Calculated properties

r²SCAN gives Na2LiTaNb2O6 (space group P3m1) a total magnetic moment per atom of 0.00 μB per atom.
r²SCAN+rVV10 predicts that Li2PbSnBi4Sb2 (space group R3m) has a total magnetic moment per atom of 0.00 μB per atom.
r²SCAN+rVV10 gives Rb₂BrCl₅ (space group Pmn2₁, No. 31) a total magnetic moment per atom of 0.00 μB per atom.
r²SCAN+rVV10 gives AlHf3S6 (space group I41/amd) a total magnetic moment per atom of 0.00 μB per atom.
r²SCAN+rVV10 gives InSi₂P (space group P2₁, No. 4) a total magnetic moment per atom of 0.00 μB per atom.
r²SCAN+rVV10 predicts that Na9CoGe6O18 (space group R3c) has a total magnetic moment per atom of 0.00 μB per atom.
r²SCAN predicts that ScTiN2 (space group C2/m) has a total magnetic moment per atom of 0.00 μB per atom.
r²SCAN gives monoclinic bismuth titanate a total magnetic moment per atom of 0.00 μB per atom.
r²SCAN+rVV10 predicts that Ag₂MgGeTe₄ (space group I4̄2m, No. 121) has a total magnetic moment per atom of 0.00 μB per atom.
HSE06+D3 predicts that Na₄CaBi₂ (space group R3̄m, No. 166) has a total magnetic moment per atom of 0.00 μB per atom.
r²SCAN gives CuAu₂TaTe₄ (space group P4̄2m, No. 111) a total magnetic moment per atom of 0.00 μB per atom.
PBE0 predicts that rhombohedral Ca3SiO5 (space group R3m) has a total magnetic moment per atom of 0.00 μB per atom.
r²SCAN predicts that In₃Ge(PF₆)₃ClF (space group P1, No. 1) has a total magnetic moment per atom of 0.00 μB per atom.
r²SCAN+rVV10 gives InGaSe₂ (space group R3m, No. 160) a total magnetic moment per atom of 0.00 μB per atom.
r²SCAN gives Ho₅Fe₁₈CoAs₁₂ (space group P6̄2m, No. 189) (remark: 4f moments left out) a total magnetic moment per atom of 0.00 μB per atom.
r²SCANh gives CdGa₂₆P₂₆S (space group R3m, No. 160) a total magnetic moment per atom of 0.00 μB per atom.
r²SCAN predicts that Sr₄Ag₂HgCd₃V₆O₂₄ (space group P1, No. 1) has a total magnetic moment per atom of 0.00 μB per atom.
r²SCAN gives Zr₅Ti₄ (space group P6/mmm, No. 191) a total magnetic moment per atom of 0.00 μB per atom.
r²SCAN+U predicts that K₃MoO₄ (space group Pnma, No. 62) (remark: the magnetic order is undecided) has a total magnetic moment per atom of 0.12 μB per atom.
r²SCAN+rVV10 gives MgPo (space group R-3m) a total magnetic moment per atom of 0.00 μB per atom.
r²SCAN gives V2Fe3Ge3 (space group P-31m) a total magnetic moment per atom of 1.04 μB per atom.
r²SCAN+rVV10 gives WMoO₆ (space group Pm, No. 6) a total magnetic moment per atom of 0.00 μB per atom.
r²SCAN gives CuB6Se2 (space group Aea2) a total magnetic moment per atom of 0.00 μB per atom.
As measured, GdBO3 (C2/c) has a saturation moment per atom of 1.32 μB (powder, 2 K, magnetisation saturated in 9 T). r²SCAN predicts that GdBO₃ (gadolinium borate) (space group C2/c, No. 15) (remark: the magnetic order is undecided) has a total magnetic moment per atom of 0.00 μB per atom.